Calculated properties

Crystal & Symmetry & Case & Functional & Remark & Average volume per atom [Å^3/atom] & measured \\
\hline
Mn-Ni-Co compound MnNi$_4$Co$_5$ & P3m1 & -3% uniaxial strain along [1-100] & PBEsol & - & 10.2 & - \\
lutetium thallium telluride (LuTlTe$_2$) & I4/mcm & - & PET-MAD-S 1.6 (machine-learned potential) & - & 35.6 & - \\
tantalum titanium nitride (TaTi$_2$N$_3$) & Cm & - & MACE-MPA-0 (machine-learned potential) & - & 10.2 & - \\
Hf3NbO8 & Pm-3m & at 1.5 GPa & MACE-MPA-0 (machine-learned potential) & - & 10.8 & - \\
Sr3P2As4I4 & P3m1 & - & PET-OMAD-S (machine-learned potential) & doubtful: it relaxed to a cell whose proportions differ from the given one's by over 8% & 31.3 & - \\
Re-Pt compound RePt$_9$ & P$\bar{6}$m2 & at 3 GPa & LDA & - & 14.6 & - \\
polar orthorhombic ZrO$_2$ & - & +0.8% uniaxial strain along [001] & PBE & - & 11.7 & unstrained ZrO2 (Pca21): volume = 11.28 Å³/atom (diffraction) \\
WNbCP & Pmma & - & PBEsol & - & 12.9 & - \\
Ni-Cu-Sn compound Ni$_3$Cu$_3$Sn$_2$ & Pm & - & PET-OMAD-S (machine-learned potential) & - & 13.0 & - \\
Cs2ZrF4Br2 & P4/mmm & +2% uniaxial strain along [001] & PBE & - & 28.5 & - \\
Pb2HgS2Te & P3m1 & - & r2SCAN & - & 31.3 & - \\
Ru & - & +1.5% biaxial strain in the (10-10) plane & r2SCAN & - & 13.8 & unstrained Ru (P63/mmc): volume = 13.55 Å³/atom (diffraction) \\
TaNbO5 & P21/m & - & PBEsol & - & 13.7 & - \\
lithium tantalum niobium oxide (Li$_2$TaNbO$_6$) & R$\bar{3}$ & - & PBEsol & - & 10.6 & - \\
barium copper cobalt arsenide (BaCuCoAs$_2$) & F222 & - & SevenNet-l3i5 (machine-learned potential) & - & 20.6 & - \\
lanthanum osmium silicide (LaOs$_3$Si$_2$) & P6/mmm & +2% uniaxial strain along [11-20] & PBEsol & - & 16.7 & - \\
indium niobium oxide (InNbO$_4$) & Pban & - & PBEsol & - & 11.5 & InNbO4 (P2/c): volume = 11.96 Å³/atom (diffraction) \\
calcium manganese oxide (Ca$_3$Mn$_2$O$_7$) & Cmcm & -2.4% uniaxial strain along [001] & PBE & - & 11.2 & unstrained Ca3Mn2O7 (Cmcm): volume = 11.21 Å³/atom (diffraction) \\
CaMnOS & Pmmm & - & MACE-MPA-0 (machine-learned potential) & - & 18.7 & - \\
molybdenum chromium boride (Mo$_2$CrB$_2$) & P4/mbm & - & PBE & - & 10.6 & - \\
GeSi$_2$O$_6$ & C2 & -0.5% biaxial strain in the (001) plane & r2SCAN & - & 12.8 & - \\
Ta2NbN3 & P63/mmc & - & PBE & - & 11.0 & - \\
Fe2Co4InPb & R-3m & - & SevenNet-0 (machine-learned potential) & - & 13.6 & - \\
TiSi$_3$C$_4$ & P$\bar{4}$m2 & - & PBEsol & - & 11.0 & - \\